Q: What does vdW-DF2 give for PbS in P63mc?
A: The calculated band gap is 0.74 eV.
In the lab, PbS (Fm-3m) shows a band gap of 0.42 eV (300 K).

Q: What does MACE-MPA-0+D3(BJ) (machine-learned potential) give for anticotunnite Na2S?
A: The formation energy is -1.17 eV/atom.
In experiments on Na2S (Fm-3m), the formation enthalpy is -365 kJ/mol (298 K, thermochemical tables).

Q: What does HSE give for NaLiV2O4 in P-3m1, trigonal?
A: The calculated band gap is 1.35 eV.

Task: estimate the HSE result for Pb2ZrTiO6 in P4mm.
Answer: calculated band gap 2.99 eV